First-principles data

With DFT-r2SCAN, we obtain for ordered AgAlSe1.5S0.5 (C2) an orientation-averaged linear CTE (1000 K) of 7.2 ppm/K. Calculations on β-WSnO4 with DFT-r2SCAN yield an optical permittivity ε_opt of 4.01, a phonon contribution to the static permittivity of 10.7, a refractive index of 2.00, a birefringence of 0.000, a sub-bandgap reflectance of 0.112 and a clamped-ion polarisability of 11.9 Å³ per formula unit. With DFT-r2SCAN, we obtain for CsCl-type AlRu a Ru–Al nearest-neighbor distance of 2.58 Å. Calculations on C6H4MoN6O8Zn2 (I-42m) with r²SCAN+rVV10 and r²SCAN (remark: signs depend on the cell's orientation) yield a piezo constant e14 of 0.00 C/m² and a piezo constant e36 of 0.08 C/m². Calculations on perovskite KMgF3 (Pm-3m) with DFT-r2SCAN yield a cell volume per atom of 12.6 Å³/atom. In the lab, it shows a volume of 12.70 Å³/atom (diffraction). Calculations on V6O13 (Fmmm) with r²SCAN+U (remark: has imaginary modes) yield a maximum imaginary frequency in the phonon spectrum (given as negative) of -592 1/cm. Calculations on DyCs2Cl5 (Pnma) with r²SCAN+rVV10 (remark: has imaginary modes; without LO-TO splitting) yield a highest optical phonon frequency at Γ of 300 1/cm. With DFT-r2SCAN, we obtain for Pt2NiGe (I4/mcm) a Δa/a (%) per 1% ΔV/V of 0.31 and a percentage lattice strain Δc/c at 1% volume dilatation of 0.37.